Computed values

Cs2GeO3 in C2/m, temperature: 300 by r2SCAN => κ_L,c(300 K) from DFT (r2SCAN) + phonon BTE 0.67 W/m-K
LaCu₂BS₄ in #152, temperature: 300 by r2SCAN => κ_L,c(300 K) from DFT (r2SCAN) + phonon BTE 3.30 W/m-K
spinel-like lithium cobalt oxide, temperature: 300 by r2SCAN => κ_L,c(300 K) from DFT (r2SCAN) + phonon BTE 17.59 W/m-K [measured: LiCoO2 (R-3m): thermal conductivity = 4 W/(m K) (polycrystal, 280 K, steady-state)]
Mg₂HgTe₃ in #119, temperature: 300 by r2SCAN => κ_L,c(300 K) from DFT (r2SCAN) + phonon BTE 0.89 W/m-K
Cs₂Nd₂(SeO₃)(TeO₃)I₄ in #11, temperature: 300 by r2SCAN => κ_L,c(300 K) from DFT (r2SCAN) + phonon BTE 0.23 W/m-K
Al₂GeSe in #122, temperature: 300 by r2SCAN => κ_L,c(300 K) from DFT (r2SCAN) + phonon BTE 21.68 W/m-K, increase in κ_L from natural abundance to isotopically pure at 300 K in r2SCAN 6.4 %
Cu₂CoAlO₄ in #164, temperature: 300 by r2SCAN => κ_L,c(300 K) from DFT (r2SCAN) + phonon BTE 85.22 W/m-K
ZnSiN₂ (zinc silicon nitride) in #122, temperature: 300, grain: 20 by r2SCAN => κ_L,c(300 K) from DFT (r2SCAN) + phonon BTE 57.89 W/m-K
CuHgZnAlSe₄ in #82, temperature: 300 by r2SCAN => κ_L,c(300 K) from DFT (r2SCAN) + phonon BTE 1.84 W/m-K
CdZnO₂ in #156 by r2SCAN => κ_L,c(300 K) from DFT (r2SCAN) + phonon BTE 9.92 W/m-K
Na₂MgSi in #194, temperature: 300 by r2SCAN+rVV10 => κ_L,c(300 K) from DFT (r2SCAN) + phonon BTE 2.29 W/m-K
ZnBeSe2 in P-4m2, temperature: 300 by r2SCAN+rVV10 => κ_L,c(300 K) from DFT (r2SCAN) + phonon BTE 19.07 W/m-K
BiInGe₂Te₆ in #146, temperature: 300 by r2SCAN+rVV10 => κ_L,c(300 K) from DFT (r2SCAN) + phonon BTE 0.62 W/m-K
Cu₃TaTe₄ (copper tantalum telluride) in #215, temperature: 300 by r2SCAN+rVV10 => κ_L,c(300 K) from DFT (r2SCAN) + phonon BTE 5.05 W/m-K
NaLuMg₆S₈ in #164, temperature: 300 by r2SCAN => κ_L,c(300 K) from DFT (r2SCAN) + phonon BTE 2.00 W/m-K
KGaAl2SnP4 in P63mc, temperature: 300 by r2SCAN+rVV10 => κ_L,c(300 K) from DFT (r2SCAN) + phonon BTE 2.30 W/m-K